DFT results

IrBe2Al in Fm-3m
functional: r²SCAN
calculated band gap: 0.00 eV

Be4N2S in Fd-3m
functional: r²SCAN
calculated band gap: 4.16 eV

Cu3 Na1 Te2 in C2/m
functional: HSE06 with spin-orbit coupling
calculated band gap: 1.07 eV

Ba1 O3 Te1 in R3c
functional: HSE
calculated band gap: 3.92 eV
measured: Ba1 O3 Te1 (P21/m): band gap = 3.7 eV (powder, diffuse reflectance)